Computed values

* KZnSb (P4/nmm): PBEsol computed band gap 0.0 eV
* Cs₂AgTaSe₄ (Fddd): r2SCAN computed band gap 2.5 eV
* Cd₃Zn₂STe₄ (Cm), under biaxial strain of -1.2% in the (010) plane: PBEsol computed band gap 0.8 eV
* BeAg2I4 (I-42m): r2SCAN computed band gap 3.0 eV
* ordered Al₀.₅Ga₁.₅O₃ (Cm): r2SCAN computed band gap 3.5 eV; vs experimental value: Al0.5Ga1.5O3 (alloy, monoclinic beta, C2/m): band gap 5.15 eV (film, XPS energy loss onset)
* Hg6S5Se (Pmm2): r2SCAN computed band gap 0.0 eV
* Be2HgZnSe4 (Cm): PBEsol computed band gap 1.1 eV
* ordered Mg₀.₆Zn₀.₄O (I4/mmm): HSE06 computed band gap 4.0 eV
* Sr₃Al₂As₄ (C2/c), at 1.5 GPa: HSE06 computed band gap 1.7 eV
* MgCd₂HgTe₄ (I4̄2m): DD-RSH-CAM computed band gap 1.8 eV
* ZrAgSn (F4̄3m): OFR2 computed band gap 0.0 eV
* ordered TiS₀.₅Se₁.₅ (Pm), uniaxial [100] strain of +3%, laterally clamped: PBEsol computed band gap 0.0 eV
* AlBP₂ (R3m), at 6 GPa: mBEEF computed band gap 0.8 eV
* Ba₂Cu₃AgO₄ (C2/m), at 3 GPa: r2SCAN computed band gap 1.9 eV
* ordered Ba₀.₂Ca₀.₈O (C2/m): HSE06 computed band gap 4.6 eV
* V₂Mn (I4/mmm), under biaxial strain of -1.5% in the (110) plane: HISS computed band gap 0.0 eV
* Zn₂CdHgS₃Se (Pm), under biaxial strain of +1.2% in the (001) plane: r2SCAN computed band gap 1.0 eV
* dicopper tin trisulfide (Cu₂SnS₃) (Cc): HSE06 computed band gap 0.8 eV
* Nb4Mn (I4/m): MS-PBEl computed band gap 0.0 eV
* ordered InAs₀.₈Sb₀.₂ (I4̄m2), uniaxial [001] strain of +2.4%, laterally clamped: PBEsol computed band gap 0.0 eV
* BaGa₃Al (I4mm): OFR2 computed band gap 0.0 eV
* ordered Sr₀.₇₅Ca₀.₂₅O (Pm3̄m), [001] axis strained uniaxially by +1%: LAK computed band gap 3.9 eV
* ordered Au₂Te₀.₅Se₂.₅ (I4/m), same cell size and shape as Ag₄TeSe₅: r2SCAN computed band gap 0.0 eV
* Ga₃AlPN₃ (Pm): PBE0-1/3 computed band gap 2.1 eV